- C₁₀H₆Se₂ in P1̄, +1% biaxial strain in the (001) plane: rVV10 strain energy 0.153 meV/atom, average in-plane normal stress (+ tensile, − compressive) 0.276 GPa
- Au₃BiSe₄ in C2/m: DFT (r2SCAN) electronic DOS in a window of about ±0.2 eV centered on the Fermi energy 0.243 states/eV per atom
- VRuCoIn in P4mm: DFT (r2SCAN) ρ_calc 9.430 g/cm^3, nearest-neighbor distance averaged over all atoms 2.570 Å, unit cell dimension a 3.019 Å, c-axis length 6.295 Å, average In-site bond length (14 nearest neighbors) 2.905 Å
- ZrSnSSe₃, freestanding sheet: DFT-PBEsol ΔHf -0.82 eV atom⁻¹
- CaPdO3 in P63/mmc: BEEF-vdW average volume per atom 13.3 A^3/atom
- K₃AlF₆ in I4/m: DFT-PBEsol ΔHf -3.18 eV atom⁻¹ [measured: K3AlF6 (I41/a): formation enthalpy = -3358.1 kJ/mol]
- NbWRu₂Co₂ in Imm2: hybrid DFT (HSE06) calculated electronic band gap 0.00 eV
- Y3ZnGa2 in I4/mmm, I4/mmm order with 67% unlike pairs: DFT (r2SCAN) calculated electronic band gap 0.00 eV
- YScSe₂O₆F₂ in Pm, +0.8% biaxial strain in the (010) plane: DFT (r2SCAN) average volume per atom 15.7 A^3/atom
- Cu₂HfTe₃ in C2/m, -2.4% uniaxial strain along [100]: hybrid DFT (HSE06) distance from Te to its farthest first-shell neighbor 3.059 Å, average transverse strain 0.480 %
- C₆H₉FO₄ in P2₁2₁2₁: PET-MAD-S 1.6+D3(BJ) (machine-learned potential) lowest optical phonon frequency at Γ (imaginary shown as negative) 48.45 cm-1
- Ag₂SiO₃ in P2₁2₁2₁, -0.8% uniaxial strain along [010]: DFT (r2SCAN) unit cell dimension a 4.559 Å, lattice parameter b 6.926 Å, c-axis length 10.20 Å, ρ_calc 6.019 g/cm^3, nearest-neighbor distance averaged over all atoms 1.821 Å, shortest Ag nearest-neighbour distance 2.145 Å [measured: Ag2SiO3 (P212121): a = 4.527, b = 7.108, c = 9.959 Å (diffraction, on the paper's own axes); unstrained Ag2SiO3 (orthorhombic, P212121): density = 6070 kg/m³]
- C₄H₁₂Br₄FeP in F4̄3m, at 1.5 GPa: HISS (remark: doubtful) electron effective mass 1.81 m_0
- thiourea (CH4N2S) in Pnma, at 4 GPa: HSE06+D3 distance from C to its farthest first-shell neighbor 1.324 Å, volume change -19.02 %
- Ti₄PbSiC₂ in P6̄m2: HSE12s calculated electronic band gap 0.00 eV
- FePtAl₂ in P4/mmm: DFT (LDA) lowest optical phonon frequency at Γ (imaginary shown as negative) 137.3 cm-1
- Sn₂SiGe₂ in R3m: DFT (r2SCAN) unit cell dimension a 4.230 Å, c-axis length 52.22 Å, ρ_calc 5.059 g/cm^3, nearest-neighbor distance averaged over all atoms 2.540 Å
- CoNiAl₂ in P4/mmm: DFT (r2SCAN) calculated electronic band gap 0.00 eV
- C₈H₄Br₂O₂ in C2/c: DFT (LDA) average volume per atom 11.5 A^3/atom [measured: volume = 13.29 Å³/atom (200 K, diffraction)]
- CaBiSe₂Br in C2/m, -1.5% biaxial strain in the (001) plane: DFT (r2SCAN) distance from Se to its farthest first-shell neighbor 3.142 Å, ε⊥ (normal to the (001) plane) 0.902 %
- InAs4Al2N7 in R3m, on the lattice of InGa4Al2N7: DFT (LDA) calculated electronic band gap 0.00 eV
- Rb₂CdPbTe₄ in I4̄2m: DFT-PBEsol lowest optical phonon frequency at Γ (imaginary shown as negative) 26.75 cm-1
- InAl₄PAs₄ in Imm2: r²SCAN-L ΔHf -0.56 eV atom⁻¹
- SrGaAlS₄ in P4/nbm: PET-OMat-S (machine-learned potential) K0 34 GPa
- 3R-CuInO₂, -1.5% uniaxial strain along [1-100], other dimensions held: hybrid DFT (HSE06) calculated electronic band gap 1.74 eV
- Pb₅MgSe₃Te₃ in P3m1, -4.5% biaxial strain in the (11-20) plane: PET-OMat-S (machine-learned potential) strain energy 28.10 meV/atom, average in-plane normal stress (+ tensile, − compressive) -3.461 GPa
- CoPtZnO₄ in Imma: PBEsol+DMFT maximum PM-phase persistent d-shell moment 2.847 μB, instantaneous d-shell moment (maximum over sites) 2.876 μB
- C₁₄H₂₄Ge₂ in C2/m: HSE06+D3 calculated minimum direct band gap 5.815 eV, orientationally averaged effective hole mass (harmonic average) 2.804 m_0
- anatase TiO2 in I41/amd, +1.5% shear strain between [001] and [110]: vdW-DF-cx (remark: doubtful) orientationally averaged effective hole mass (harmonic average) 1.415 m_0 [measured: unstrained TiO2 (anatase, I41/amd): hole mass = 0.8 m_e (298 K)]
- Ca2OPo in P4/nmm: DFT (r2SCAN) elastic modulus C33 90.58 GPa, elastic modulus C44 18.96 GPa, isotropic Poisson ratio (VRH) 0.295
- W₃MoO₁₂ in I4mm, at 12 GPa: B3LYP calculated minimum direct band gap 1.903 eV
- Fe₂S₃ in P3̄1c: hybrid DFT (HSE06) net magnetic moment μ 0.40 μB/atom